Simulation summary

Formula  Space group  Case  experimental value  Theory  Cell volume per atom [Å³ per atom]
Sn₂Pb₃Si₃  #160  -  -  PET-OMAD-S (machine-learned potential)  30.8
Mg8S3Se3Te2  P3m1  -  -  DFT (LDA)  25.5
wurtzite AlN  P63mc  -  volume = 10.43 Å³/atom (diffraction)  DFT (LDA)  10.2
PbSiC2  P3m1  -  -  PET-OMat-S (machine-learned potential)  14.4
ordered GaSe₀.₂₅S₀.₇₅  #156  -2.4% axial strain in the [1-100] direction  -  PBE+D3(BJ)  22.2
PdNiSi  #216  -  -  vdW-DF-cx  14.3
InAl₂As₂Sb  #44  -0.8% axial strain in the [010] direction  -  DFT-PBEsol  26.3
ZrPtSe4  P2/m  at 0.5 GPa  -  rev-vdW-DF2  22.7
ZrTaNb2N4  P3m1  -2.4% biaxial strain in the (0001) plane  -  DFT (LDA)  10.2
GdAlPb  #63  -  -  PBE+U  25.8
SrMgO₂  #166  external pressure of 4 GPa  -  AM05  12.6
defect chalcopyrite zinc indium selenide  -  +1% (001) biaxial strain  unstrained ZnIn2Se4 (I-4): volume = 26.60 Å³/atom (diffraction)  DFT-PBE  28.7